DFT results

Q: What does PBE give for a (100)-oriented surface of Al1 Ga1 [Aem2] (4.6-Å-thick slab)?
A: The work function φ is 4.36 eV.

Q: What does LDA give for Bi3 Ga4 Sb1 [I4mm]?
A: The volume is 25.4 Å³/atom.

Task: estimate the PBE+D3 result for a (11-20)-oriented surface of Bi2 Ga1 In1 [P3m1] (9.4-Å-thick slab) (remark: doubtful: it includes the strain energy of another functional's geometry).
Answer: E_surf 0.35 J m-2

Q: What does PBEsol give for the point defect B(C) (site 1 of 5) in C5 Hf2 Ti2 W1 [R3m] (with 20% boron)?
A: The length of lattice vector a is 3.144 Å, the unit-cell parameter c is 38.88 Å, the mean distance between the dopant and its 6 nearest neighbours is 2.301 Å and the relative change in volume per atom is 2.077 %.

Task: estimate the r2SCAN result for a (100)-oriented surface of Mg1 O5 Zn4 [I-4] (14.4-Å-thick slab).
Answer: computed smallest direct gap 1.617 eV
Measurements on Zn0.8Mg0.2O (alloy, Fm-3m) find a smallest direct gap of 4.73 eV (film, abstract says band gap).

Task: estimate the r2SCAN result for the point defect Ti(Mo) in Mo1 N2 W1 [Pmc21] (site fraction 1/8).
Answer: substitution energy E_sub -2.50 eV

Q: What does r2SCAN give for a (010)-oriented surface of As1 S1 Zn1 [Pnma] (5.5-Å-thick slab)?
A: The density of electronic states g(E) within roughly 0.2 eV on either side of the Fermi level is 0.348 states/eV per atom.

Task: estimate the RPBE result for a (001)-oriented surface of TaSi2 (tantalum disilicide) [I4/mmm] (4.1-Å-thick slab).
Answer: density of electronic states g(E) within roughly 0.2 eV on either side of the Fermi level 0.768 states/eV per atom

Q: What does PBE give for a (010)-oriented surface of Nb1 O5 V1 [Cm] (9.2-Å-thick slab)?
A: The ionization potential (IP) is 6.82 eV.

Q: What does PBEsol give for Ge3 N8 Si3 [P-6]?
A: The computed widest gap in the density of states around E_F is 2.959 eV and the computed energy of the lowest unoccupied state relative to the highest occupied state is 2.959 eV.

Q: What does PBE+D3(BJ) give for a sheet of PbZnSeTe [R3m] (4 layers) (remark: doubtful)?
A: The CBM depth below vacuum is 4.43 eV.

Task: estimate the vdW-DF-cx result for Ge3 Pd5 Pt1 [Amm2].
Answer: density of electronic states g(E) within roughly 0.2 eV on either side of the Fermi level 0.237 states/eV per atom

Q: What does r2SCAN give for Cr substituting for Co in Cu2CoSnS4 [I-42m] (1 in 4)?
A: The total spin magnetic moment of the cell is 1 Bohr magnetons.

Task: estimate the r2SCAN result for the point defect Ba(La) in K1 La1 O2 [R-3m] (site fraction 1/7).
Answer: computed widest gap in the density of states around E_F 4.216 eV and computed energy of the lowest unoccupied state relative to the highest occupied state 0.000 eV

Task: estimate the PBEsol result for the neutral point defect Pt(Ag) in Ag1 As2 Pt1 Sr2 [P-6m2] (24-atom cell, μ_i = μ_i(pure element)).
Answer: formation enthalpy -0.58 eV

Task: estimate the PET-OMat-S (machine-learned potential) result for the point defect As(Si) (site 5 of 6) in Hf1 Si8 Ti2 Zr1 [Cm] (site fraction 1/16).
Answer: substitution energy E_sub 0.48 eV